Calculated properties

Ni$_{2}$MnO$_{6}$ in P$\bar{3}$1m, No. 162 / r²SCAN+rVV10 / formation energy: -1.27 eV/atom
PdIr$_{2}$Si$_{2}$ in P4/mbm, No. 127 / r2SCAN meta-GGA / N(E) within ~0.2 eV of E$_{F}$: 0.318 states/eV per atom
GaLaGe in P6/mmm, No. 191 / HSE06 hybrid DFT / N(E) within ~0.2 eV of E$_{F}$: 0.216 states/eV per atom
pyrite-type PbO$_{2}$ in Pa$\bar{3}$, No. 205 / PET-OMAD-S (machine-learned potential) / volume: 13.0 Å3/atom; vs measured: PbO2 (P42/mnm): volume 13.87 Å³/atom (diffraction)
V$_{2}$AuCuO$_{6}$ in R3, No. 146 / OFR2 (remark: doubtful: it relaxed to a cell whose proportions differ from the given one's by over 8%) / CBM effective mass: 2.63 m_e
Ga$_{4}$SiGe$_{3}$O$_{14}$ in R$\bar{3}$m, No. 166 / DFT-LDA (remark: doubtful) / directional harmonic mean hole mass ⟨1/m$_{h}$*⟩⁻¹: 1.304 m_e
Ga$_{5}$N$_{3}$As$_{2}$ in R3m, No. 160, +2% biaxial strain in the (10-10) plane / DFT-LDA / theoretical bandgap: 0.00 eV
Sn3Si4C3 in R3m, +1% biaxial strain in the (0001) plane / r2SCAN meta-GGA / avg. in-plane stress (+ = tension): 1.777 GPa
Sr3AsBr3 in No. 221 / PET-MAD-S 1.6 (machine-learned potential) / lowest q = 0 optical phonon frequency ν$_{opt}$ (minus sign if imaginary): 31.85 cm-1
Y6BiO12 in R-3 / HSE06 hybrid DFT / theoretical bandgap: 0.00 eV
InHOSe in P2$_{1}$/m, No. 11 / HSE06 hybrid DFT / theoretical minimum direct band gap: 1.776 eV
Au2HgGeTe4 in I-42m, -0.5% uniaxial strain along [100] / DFT (PBEsol) / lowest q = 0 optical phonon frequency ν$_{opt}$ (minus sign if imaginary): 18.49 cm-1